Computed values

compound; space group; system; method; result; experiment
Cs4PbCl6; R-3c; -; HSE06; calculated energy band gap 5.18 eV; optical gap 4.37 eV (optical absorption)
orthorhombic ordered BiTe₀.₅S₂.₅; Cmcm, No. 63; -; HSE06; calculated energy band gap 0.67 eV; -
Cu32Cd15CoO64; P1; -; r2SCAN+U; volume 10.6 A^3/atom; -
orthorhombic W-Mo compound W₂Mo; Fmmm, No. 69; (001) slab; r2SCAN; surface formation energy 3.29 J m⁻²; -
orthorhombic Nb₆Si₅ (niobium silicide); Ibam, No. 72; (251) slab; r2SCAN; work function φ 4.18 eV; -
hexagonal Co-Pd compound Co₃Pd; P6₃/mmc, No. 194; (101̄0) slab; r2SCAN; surface formation energy 1.91 J m⁻²; -
MnCoAl5; P4/mmm; (001) surface, slab: large; r2SCAN; Cl adsorption energy (r2SCAN) -1.86 eV; -
CaBi2Se4; R-3m; (0001) surface; r2SCAN; surface formation energy 0.04 J m⁻²; -